Simulation summary

Calculations on Th2Te4O11Cl2 in P-1 with r2SCAN+rVV10 (remark: without LO-TO splitting) yield a highest Γ-point phonon frequency of 856 cm^-1.
Calculations on Ge3Br2Cl4 in P-1 with r2SCAN+rVV10 (remark: without LO-TO splitting) yield a highest Γ-point phonon frequency of 272 cm^-1.
With r²SCAN, we obtain for Th2(CN2)N2 in P6_3/mmc (remark: without LO-TO splitting) a highest Γ-point phonon frequency of 2188 cm^-1.
With r²SCAN, we obtain for NaBCl4 in I-42m (remark: without LO-TO splitting) a highest Γ-point phonon frequency of 655 cm^-1.
With r²SCAN, we obtain for Pr3Sc2Ga3O12 in Ia-3d (remark: without LO-TO splitting) a highest Γ-point phonon frequency of 710 cm^-1.
With r²SCAN, we obtain for Li2TiS3 in C2/c (remark: without LO-TO splitting) a highest Γ-point phonon frequency of 392 cm^-1.
With r2SCAN+rVV10, we obtain for ScAlSe3 in C2/m (remark: without LO-TO splitting) a highest Γ-point phonon frequency of 412 cm^-1.
Calculations on Cs2CaHfO4 in I-4 with r²SCAN (remark: without LO-TO splitting) yield a highest Γ-point phonon frequency of 752 cm^-1.
With r2SCAN+rVV10, we obtain for BiSbS2I2 in Pmn2_1 (remark: without LO-TO splitting) a highest Γ-point phonon frequency of 325 cm^-1.
Calculations on PrYO3 in Pnma with r²SCAN (remark: without LO-TO splitting) yield a highest Γ-point phonon frequency of 619 cm^-1.
Calculations on BeIn2Se4 in I-42m with r²SCAN (remark: without LO-TO splitting) yield a highest Γ-point phonon frequency of 474 cm^-1.
With r²SCAN, we obtain for beta-lead monoxide (remark: without LO-TO splitting) a highest Γ-point phonon frequency of 458 cm^-1.
Calculations on IrAsTe in P2_13 with r²SCAN (remark: without LO-TO splitting) yield a highest Γ-point phonon frequency of 250 cm^-1.
With HSE06+D3, we obtain for CaBe2As2 in P-3m1 (remark: without LO-TO splitting) a highest Γ-point phonon frequency of 503 cm^-1.
With GGA-PBEsol, we obtain for CaPb2F6 in Immm (remark: without LO-TO splitting) a highest Γ-point phonon frequency of 333 cm^-1.
Calculations on MgBe2Br6 in C2/m with r2SCAN+rVV10 (remark: without LO-TO splitting) yield a highest Γ-point phonon frequency of 547 cm^-1.
As measured, AgI (P63mc) has a highest zone-centre phonon of 112 cm⁻¹ (nanostructure, Raman scattering). With r2SCAN+rVV10, we obtain for silver(I) iodide in P-6m2 (remark: without LO-TO splitting) a highest Γ-point phonon frequency of 63 cm^-1.
With HSE, we obtain for magnesium orthotellurate in R-3 (remark: without LO-TO splitting) a highest Γ-point phonon frequency of 796 cm^-1.
In the lab, GaSb (F-43m) shows a highest zone-centre phonon of 225.6 cm⁻¹ (zinc blende, Raman scattering). With r²SCAN, we obtain for gallium antimonide-I (remark: without LO-TO splitting) a highest Γ-point phonon frequency of 223 cm^-1.
With r2SCAN+rVV10, we obtain for rubidium beryllium fluoroborate in R32 (remark: without LO-TO splitting) a highest Γ-point phonon frequency of 1306 cm^-1.
With r2SCAN+rVV10, we obtain for K2TeI2Cl4 in C2/m (remark: without LO-TO splitting) a highest Γ-point phonon frequency of 269 cm^-1.
As measured, YTaO4 (P2/c) has a highest zone-centre phonon of 818 cm⁻¹ (M' (modified monoclinic), powder, Raman-active modes only, Raman spectroscopy). Calculations on M'-yttrium tantalate with HSE (remark: without LO-TO splitting) yield a highest Γ-point phonon frequency of 827 cm^-1.
Calculations on Na3AlBi2 in Ibam with r2SCAN+rVV10 (remark: without LO-TO splitting) yield a highest Γ-point phonon frequency of 278 cm^-1.
With r²SCAN, we obtain for Cd(HCO2)2 in Imm2 (remark: without LO-TO splitting) a highest Γ-point phonon frequency of 3003 cm^-1.